Calculated properties

| Crystal | Space group | experiment | Functional | Result |
|---|---|---|---|---|
| alpha-lithium aluminum hexahydride | - | - | DFT-HSE06 | calculated minimum direct energy gap 4.91 eV |
| MgGeAs2 | I-42d | - | r2SCANh | calculated minimum direct energy gap 1.71 eV; density ρ 4.18 g/cc; energy above the lowest-energy combination of other phases 5 meV per atom |
| Mg5VO6 | C2/m | - | DFT-HSE06 | calculated minimum direct energy gap 3.33 eV |
| Ba2GeTe2Se2 | P21/m | - | DFT-HSE06 | calculated minimum direct energy gap 1.44 eV |
| CrVO4-type titanium(III) phosphate | Cmcm | - | r2SCAN+U | calculated minimum direct energy gap 2.25 eV |
| ZnSb2O4 | P42/mbc | - | DFT-HSE06 | calculated minimum direct energy gap 3.66 eV |
| Ba2BiH | P4/nmm | - | DFT-HSE06 | calculated minimum direct energy gap 1.13 eV; calculated E_gap with SO coupling 0.56 eV |
| CdAlSbTe | Cc | - | HSEsol | calculated minimum direct energy gap 1.76 eV; calculated E_gap with SO coupling 1.55 eV; density ρ 5.18 g/cc; energy above the lowest-energy combination of other phases 40 meV per atom |
| LaAuO3 | P21/c | - | DFT-HSE06 | calculated minimum direct energy gap 3.62 eV; calculated E_gap with SO coupling 3.58 eV |
| RbHI2 | I4/mcm | - | DFT-HSE06 | calculated minimum direct energy gap 4.79 eV |
| TiSbO4 | P-1 | - | DFT-HSE06 | calculated minimum direct energy gap 2.52 eV; calculated E_gap with SO coupling 2.51 eV |
| ZnTe | F-43m | band gap = 2.26 eV | DFT-HSE06 | calculated minimum direct energy gap 2.24 eV |
| CdP4O11 | P-1 | - | DFT-HSE06 | calculated minimum direct energy gap 6.49 eV |
| K2HgSnTe4 | I-42m | - | HSEsol | calculated minimum direct energy gap 1.46 eV; calculated E_gap with SO coupling 0.97 eV; density ρ 5.63 g/cc; energy above the lowest-energy combination of other phases -11 meV per atom |
| TiV(PO4)2 | C2/m | - | r2SCAN+U | calculated minimum direct energy gap 1.29 eV |
| NbMo2O6 | P42/mnm | - | DFT-HSE06 | calculated minimum direct energy gap 1.01 eV |